Crystal & Symmetry & Case & lab value & Theory & Remark & Result \\
\hline
AsP & - & freestanding sheet, +0.75% biaxial strain in its plane & - & DFT (PBEsol) & - & ΔE vs. the undeformed cell 1.018 meV/atom; mean in-plane 2D stress (positive = tensile) 0.582 N/m \\
ordered In0.75Al0.25P & Amm2 & +2% uniaxial strain along [010], other dimensions held & - & PET-MAD-S 1.6 (machine-learned potential) & - & ΔE vs. the undeformed cell 3.519 meV/atom; σ_uniaxial (tensile > 0) 2.304 GPa \\
Mg2Br3Cl & - & sheet & - & DFT (PBEsol) & - & harmonic average of the effective mass of holes over crystal directions 0.721 mₑ; average in-plane Young's modulus of the sheet 28.37 N/m \\
NbTe2 & - & freestanding sheet & - & DFT (PBEsol) & - & vacuum work function 5.03 eV \\
TaMoS4 & - & sheet, -0.5% uniaxial strain in its plane, at right angles to a shortest lattice vector & - & DFT (PBE) & - & vacuum work function 5.96 eV \\
FeTaGe & P-62m & spins ferromagnetic & - & DFT (PBE) & doubtful: it includes the strain energy of another functional's geometry & E_f -0.26 eV per atom \\
ScB2N3 & Fmm2 & on the lattice of AlB2N3 & - & rVV10 & - & conduction-band effective mass 0.66 mₑ \\
CdPbSTe & P4/mmm & - & - & rSCAN & - & V/N 28.0 Å³ per atom \\
NiPtCo & Imm2 & -0.75% uniaxial strain along [100] & - & DFT-LDA & - & average DOS within approximately ±0.2 eV of the Fermi level 0.997 states/eV per atom; mean Fermi speed 3.137 10⁵ m/s; spin polarization P close to the Fermi level -54.40 %; largest local magnetic moment (spin contribution) 1.763 Bohr magnetons \\
HfSi3C4 & P3m1 & at 15 GPa & - & r2SCAN meta-GGA & - & relative change in volume ΔV/V0 -6.441 % \\
anti-rutile Ti2N & - & - & - & DFT (PBEsol) & - & average DOS within approximately ±0.2 eV of the Fermi level 0.501 states/eV per atom \\
TiSrO3 & Amm2 & -2% biaxial strain in the (010) plane & unstrained TiSrO3 (Pm-3m): smallest direct gap 3.85 eV (spectroscopic ellipsometry at room temperature) & HSEsol & - & computed lowest direct bandgap 3.905 eV \\
ordered NbAs0.5P0.5 & Imm2 & +1% uniaxial strain along [001] & - & DFT (PBE) & - & maximum first-shell As–neighbour separation r_max 2.654 Å; strain averaged over the two transverse directions -0.261 % \\
NiCo2Fe3 & P4/mmm & -3.6% biaxial strain in the (001) plane & - & MEAM (force field) & - & V/N 11.6 Å³ per atom \\
In2BP2As & P-3m1 & - & - & DFT-LDA & - & computed band gap 0.00 eV \\
SnTiPb2O6 & P4/mmm & P4/mmm order with 67% unlike pairs & - & DFT (PBEsol) & - & energy relative to the Fm-3m ordering 7.730 meV/atom \\